HSE06 hybrid DFT run on ZnCd₄SeSTe₃ (Cm) finished: volume = 30.5 Å³ per atom
SevenNet-l3i5 (machine-learned potential) run on Y₆BS₅ (C2/m), (010) facet, 11.6 Å film finished: surface energy per unit area = 0.74 J/m²
r2SCAN meta-GGA run on In₂Te (C2/m), (010) facet, 10.9 Å film finished: DOS within ~0.2 eV of E_F = 0.321 states/eV per atom
SevenNet-l3i5 (machine-learned potential) run on Ti₃Ir₂Pt (P4/mmm), (101) facet, 11.1 Å film finished: surface energy per unit area = 1.68 J/m²
M11-L run on W2B (I4/mcm) finished: DOS within ~0.4 eV of E_F = 0.427 states/eV per atom
HSE06 hybrid DFT run on zinc metastannate (Pnc2), point defect v_O⁰ (site 2 of 4), 40-atom cell finished: calculated largest energy gap near the Fermi level = 2.478 eV, calculated energy gap between occupied and unoccupied states = 2.478 eV [measured: undoped ZnSnO3 (R-3): band gap 3.7 eV (powder, optical absorption)]
DFT-LDA run on La₁₀Sn₄O₃ (I4/mmm), point defect Al_Sn (9-fold site), 1 in 8 (remark: doubtful: it includes the strain energy of another functional's geometry) finished: ΔE_sub = 1.35 eV
HSE06 hybrid DFT run on β-SrHN, (010) facet, 3.9 Å film (remark: doubtful: it includes the strain energy of another functional's geometry) finished: surface energy per unit area = 0.55 J/m²